Calculated properties

Ga5AlAs6 (Cm) | HSE06@PBE | theoretical direct band gap 1.014 eV
BiSbTe3 (Cm) | HSEsol | theoretical direct band gap 0.360 eV
TiO2 (P42/nmc), on the lattice of ZrO2 | GW (G0W0 from LDA) | theoretical direct band gap 3.104 eV; vs observed: unstrained TiO2 (anatase, I41/amd): smallest direct gap = 3.5 eV
Ag6STeBr2 (C2) | HSE06@PBE | theoretical direct band gap 1.292 eV
ordered Sn0.0625Si0.25Ge0.6875 (Pm), biaxial ε_∥ = -1%, (010) plane | hybrid DFT (HSE06) | theoretical direct band gap 0.628 eV
ordered Sn0.125Si0.875C (P3m1) | GFN1-xTB (tight binding) | theoretical direct band gap 2.562 eV
Ge4SSe2Te (Pm), uniaxially strained by +2% along [100], zero transverse strain | PBE0@PBE | theoretical direct band gap 1.872 eV
ordered Ge1.5Si1.5N4 (Pm) | PBE0@PBE | theoretical direct band gap 5.664 eV
BN (boron nitride) (Fmm2), biaxial ε_∥ = -1.2%, (010) plane | optB88-vdW | theoretical direct band gap 4.545 eV; vs observed: BN (hexagonal (h-BN), P63/mmc): smallest direct gap = 6.4 eV (film, 300 K, photocurrent spectroscopy)
Ca3SnCl8 (P3m1) | vdW-DF-cx | theoretical direct band gap 2.942 eV
Ba2SrSn3O9 (P4/mmm) | HSEsol | theoretical direct band gap 3.255 eV
AlGa2N3 (Cc), [100] axis strained uniaxially by -1.5% | DFT-PBEsol | theoretical direct band gap 2.441 eV; vs observed: AlGa2N3 (alloy, P63mc): band gap = 4.09 eV (film, photoluminescence peak)
rocksalt lead monoselenide (Fm-3m), uniaxially strained by -3% along [111], zero transverse strain | GW (G0W0 from PBE) | theoretical direct band gap 0.454 eV; vs observed: unstrained PbSe (rocksalt, Fm-3m): smallest direct gap = 0.29 eV (300 K, direct)
ordered Si2.5Ge0.5N4 (Pm), biaxial ε_∥ = +3%, (001) plane | GFN1-xTB (tight binding) | theoretical direct band gap 3.732 eV
zinc-blende GaSb (F-43m) | hybrid DFT (HSE06) | theoretical direct band gap 0.789 eV; vs observed: band gap = 0.73 eV (298 K)
Li2PdO2 (Immm), biaxial ε_∥ = +1%, (100) plane | RPBE | theoretical direct band gap 1.589 eV
Li4AgBr5 (I4/mmm) | r2SCAN+D4 | theoretical direct band gap 4.004 eV
In2AlGaSSe3 (P3m1), uniaxially strained by +1.6% along [1-100], zero transverse strain | DFT (LDA) | theoretical direct band gap 0.380 eV
Zr2CoAuSn2 (R3m), lattice fixed to that of Zr2IrAuSn2 | DFT-PBE | theoretical direct band gap 0.930 eV
TiSi2C3 (P3m1), biaxial ε_∥ = -3%, (0001) plane | PBE0 | theoretical direct band gap 2.581 eV
double perovskite Cs2AgGaBr6 | HSEsol | theoretical direct band gap 0.951 eV
KLiNb2O6 (R3) | DFT (r2SCAN) | theoretical direct band gap 4.469 eV
GeCSi2O8 (C2) | PBE0@PBE | theoretical direct band gap 7.573 eV
ordered W0.5Mo0.5O3 (P4mm), biaxial ε_∥ = +0.75%, (001) plane | DFT-PBEsol (remark: doubtful: the gap is so narrow that the bands may be crossed or inverted) | theoretical direct band gap 0.148 eV